DFT results

compound, symmetry, system, measured, method, remark, result
BaLa2MgS5, I4/mcm, -, -, DFT (PBEsol), -, hole effective mass (harmonic mean over directions) 0.686 m_e
Ba2SrTe4Y, P2/m, -, -, MACE-MPA-0 (machine-learned potential), without LO-TO splitting, ω_max(Γ) 126 cm⁻¹
AlCu3Pt4, I4/mmm, +2% biaxial strain parallel to (001), -, r2SCAN meta-GGA, doubtful, average in-plane stress (tensile positive) 1.997 GPa
AsLaO3, R3m, -, -, r²SCAN+D3(BJ), doubtful: it relaxed to a cell whose proportions differ from the given one's by over 8%, hole effective mass (harmonic mean over directions) 3.924 m_e
P6Sr, Pm-3m, -, -, r2SCAN meta-GGA, -, electronic density of states near the Fermi level (within about 0.2 eV) 0.374 states/eV per atom
BeCd4Se3Te2, Imm2, on the lattice of BeZn4Se3Te2, -, DFT (PBEsol), -, hole effective mass (harmonic mean over directions) 0.207 m_e
GeMn, P6/mmm, -, "GeMn (B20 cubic, P213): ordered moment = 1.83 μB (for Mn, 10 K, neutron powder diffraction)", PBEsol+SOC, -, electronic density of states near the Fermi level (within about 0.2 eV) 0.621 states/eV per atom; largest local magnetic moment (spin contribution) 2.057 Bohr magnetons; maximum magnitude of the site-projected orbital moment 0.026 Bohr magnetons
CaInIr, Pnma, -, -, HSE06 hybrid DFT, -, ΘD (elastic) 213.3 K
CuDy2O4, I4/mmm, -, -, DFT (PBEsol), -, volume 12.0 Å3/atom
NbO8Ti3, Cmmm, -, -, DFT (PBEsol), -, electronic density of states near the Fermi level (within about 0.4 eV) 0.670 states/eV per atom; spin polarisation in the vicinity of the Fermi level 41.40 %; largest local magnetic moment (spin contribution) 0.243 Bohr magnetons
CrGaRu2Zn, Pmmn, -, -, DFT (PBEsol), -, E_f -0.07 eV per atom
BaN3Ru, C2/m, -, -, DFT (PBEsol), -, E_f -0.30 eV per atom
Cu3HgPd, C2/c, -, -, HSE12, -, calculated band gap 0.00 eV
GaMn2Nb, Fm-3m, moments aligned ferromagnetically, -, HSE12, doubtful, volume 16.2 Å3/atom
NiFe, Pm-3m, -, "Fe0.5Ni0.5 (alloy, Fm-3m): ordered moment = 2.6 μB (for Fe, neutron diffraction and magnetometry)", r2SCAN meta-GGA, -, electronic density of states near the Fermi level (within about 0.2 eV) 1.280 states/eV per atom; average electron speed at the Fermi level 3.169 10⁵ m/s; spin polarisation in the vicinity of the Fermi level -77.66 %; largest local magnetic moment (spin contribution) 3.082 Bohr magnetons
HgLi2S2SnTe2, Fmm2, -, -, PBEsol+D3(BJ), -, volume 25.4 Å3/atom
Cd2MgTe3, C2, [100]–[010] shear strain: +4.5%, -, DFT (PBEsol), -, E_strained − E_unstrained 2.807 meV atom⁻¹; τ_shear 0.665 GPa
S2Sc6Zn, P-62m, ordered P-62m structure with 0% unlike-atom pairs, -, DFT (PBEsol), -, volume 18.4 Å3/atom
TaCoCu2, Pmmn, -, -, SevenNet-l3i5 (machine-learned potential), -, volume 12.8 Å3/atom
C20H17N3O3, P1, under an applied pressure of 4 GPa, -, HSE06+D3, -, calculated band gap 4.03 eV
Ga2Te5, Cmc2_1, -0.8% axial strain in the [100] direction, -, r²SCAN+D3(BJ), -, volume 32.2 Å3/atom
BaMoO6Sb, P312, -, -, PET-OMat-S (machine-learned potential), -, bulk modulus B 84 GPa
V3Cr3Sb2, R32, on the lattice of V3Mo3Sb2, -, r2SCAN meta-GGA, doubtful, ⟨dNN⟩ 2.561 angstrom; average distance from the Cr site to its 14 nearest neighbors 2.911 angstrom
AgAuIn5Pd5, Cm, -, -, DFT (PBEsol), -, volume 20.0 Å3/atom